DFT results

compound, space group, case, experiment, theory, remark, result
BaAg2GeSe3S, "Cm, No. 8", -, -, SevenNet-l3i5 (machine-learned potential), -, highest Γ-point phonon frequency of the simulation cell 329.2 1/cm
InAl3As3Sb(11-20) slab, "P3m1, No. 156", 8.3 Å film, -, DFT-HSE06, -, ionization potential (IP) 5.54 eV
AgSnSb, P3m1, -, -, r2SCAN+rVV10, -, volume 24.9 A^3/atom
RbCrVCl6, -, "(11-20) film, about 9 Å thick", -, DFT-r2SCAN, -, magnetic moment 0.67 μB/atom
FeCo2NiSe6, "R3, No. 146", -, -, TM, -, D(E) averaged from about 0.4 eV below to about 0.4 eV above E_F 0.614 states/eV per atom
NbRu3(100) slab, "I4/mmm, No. 139", 3.8 Å film, -, DFT (LDA), doubtful: it includes the strain energy of another functional's geometry, specific surface energy 3.01 J m⁻²
stannite Cu2ZnGeTe4, -, "substitutional tantalum impurity at the germanium site, 1 in 4", -, DFT-PBEsol, -, computed highest occupied to lowest unoccupied eigenvalue gap 0.000 eV
In3Al2N2P3, "Imm2, No. 44", -, -, DFT-HSE06, -, formation energy -0.29 eV/atom
InAl2B2As5, Cm, "(010) surface, 7.5 Å film", -, DFT-PBEsol, -, specific surface energy 0.67 J m⁻²
Nb5GaSb2, "C2/c, No. 15", "neutral antimony vacancy, 32-atom cell, from the pure elements", -, DFT-r2SCAN, -, defect formation energy 3.53 eV
IrNi3(110) slab, "P4/mmm, No. 123", 5.5 Å film, -, DFT-r2SCAN, -, magnetic moment 0.81 μB/atom
LuNi4Cd, "F-43m, No. 216", "neutral lutetium vacancy, 24-atom cell, from the pure elements", -, DFT (LDA), doubtful: it includes the strain energy of another functional's geometry, defect formation energy 4.63 eV
Ti2Pt9Ge, "P4/mmm, No. 123", "substitutional nickel impurity at the platinum site (site 1 of 4), 1 in 18", -, DFT-r2SCAN, -, energy of substitution 0.12 eV
Mg2Hg4S2Te3Se, "Cm, No. 8", -, -, DFT-PBEsol, -, average distance between Te and its 4 nearest neighbours 2.777 Å; average distance between Se and its 4 nearest neighbours 2.648 Å
Zr4IrGa(100) slab, "I422, No. 97", 16.5 Å film, -, DFT-r2SCAN, -, avg. NN distance r_NN 2.740 Å; slab thickness d between the centres of the outermost atoms 14.87 Å; shortest interatomic distance 2.582 Å
scheelite-type LuVO4, "I4_1/a, No. 88", -, LuVO4 (I41/amd): band gap 3.76 eV (optical absorption), DD-r2SCANH, -, computed widest gap in the density of states around E_F 5.024 eV; computed highest occupied to lowest unoccupied eigenvalue gap 5.024 eV